DFT results

At the r2SCANh level, otavite (CdCO3) (R-3c) shows a C33 of 110 GPa, a C44 of 37.1 GPa and a C66 of 47.7 GPa.
At the B3LYP level, triclinic NaCaB₅O₆(OH)₆·5H₂O (P-1) shows a G_iso of 16.9 GPa, an orientation-averaged Young's modulus of 42.8 GPa, an isotropic Poisson's ratio of 0.264, a C11 of 67.7 GPa, a C12 of 12.8 GPa and a C13 of 13.0 GPa.
According to MS2, CuSO4·5H2O (P-1) has a calculated Eg (direct) of 1.80 eV.
At the r2SCAN+D4 level, manganese(II) metasilicate clinopyroxene shows a G_iso of 47.9 GPa, an orientation-averaged Young's modulus of 120 GPa, an isotropic Poisson's ratio of 0.253, a C11 of 201 GPa, a C12 of 88.5 GPa and a C13 of 74.2 GPa.
According to r2SCAN, corrected for spin-orbit coupling, trigonal SrBi₂O₆ (P-31m) has a calculated Eg (direct) of 2.03 eV.
As measured, CeRu4Sb12 (Im-3) has a bulk modulus of 96.6 GPa (filled skutterudite, single crystal, 4.2 K, ultrasonic phase comparison). According to rVV10, CeRu4Sb12 (Im-3) has a K0 of 87 GPa.
Experimentally, VPt2 (Immm) has a = 2.724 Å (X-ray powder diffraction, on the paper's own axes). According to DFT (LDA), MoPt2-type VPt2 (Immm) has an a-axis length of 2.688 angstrom, a cell parameter along the b axis of 3.759 angstrom and a c-axis length of 8.244 angstrom.
When InSb2S4Cl (C2/m) is measured, the band gap is 1.8 eV (UV-vis diffuse reflectance). At the hybrid DFT (HSE06) level, monoclinic InSb₂S₄Cl (C2/m) (lattice parameters and atomic positions from r2SCAN+rVV10) shows a calculated Eg (direct) of 2.25 eV.
As measured, Na (Im-3m) has a longitudinal speed of sound of 3310 m/s, or 3.31 km/s (bcc), a transverse speed of sound of 1.7 km/s (293 K) and a Debye temperature of 158 K (low temperature limit). At the vdW-DF2 level, body-centered cubic elemental sodium shows a P-wave velocity of 3.30 km s⁻¹, a transverse sound velocity vt of 1.57 km s⁻¹ and a Debye temperature θD of 146 K.
When Nb3Br8 (R-3m) is measured, the volume is 25.64 Å³/atom (diffraction). At the DFT (PBEsol) level, beta-triniobium octabromide shows a V/N of 25.6 Å^3/atom.
In experiments on Y3Fe5O12 (Ia-3d), the volume is 11.79 Å³/atom (diffraction). According to revPBE+D3, cubic Y₃Fe₅O₁₂ (yttrium iron garnet) (Ia-3d) has a V/N of 11.8 Å^3/atom.
As measured, NaVO3 (C2/c) has a band gap of 3.1 eV (powder, 295 K, diffuse reflectance). At the r2SCAN0 level, α-sodium trioxovanadate(V) shows a calculated energy band gap of 6.11 eV.
In experiments on Fe3O4 (Fd-3m), the longitudinal speed of sound is 7.38 km/s (magnetite, isotropic polycrystalline average), the transverse speed of sound is 3407 m/s (magnetite, inverse spinel, single crystal, isotropic average from single-crystal constants, GHz ultrasonic interferometry) and the Debye temperature is 334 K (300 to 800 K, effective value for Fe on tetrahedral A site only, from recoil-free fraction, Mössbauer line areas). According to AM05, magnetite (Fe3O4) (Fd-3m) has a P-wave velocity of 6.83 km s⁻¹, a transverse sound velocity vt of 3.24 km s⁻¹ and a Debye temperature θD of 502 K.
When CuGaSe2 (I-42d) is measured, the formation enthalpy is -316.6 kJ/mol. At the r2SCAN0 level, chalcopyrite copper gallium selenide (I-42d) shows an enthalpy of formation of -0.71 eV/atom.
In experiments on NaH (Fm-3m), the formation enthalpy is -56.3 kJ/mol (at 298 K, from a table of selected values). At the r2SCAN0 level, rock-salt sodium hydride shows an enthalpy of formation of -0.30 eV/atom.
In the lab, CsF (Fm-3m) shows a C44 of 8 GPa (rocksalt, 298 K, room-temperature data). According to MS2, NaCl-type caesium fluoride has a C33 of 46.5 GPa, a C44 of 7.7 GPa and a C66 of 7.7 GPa.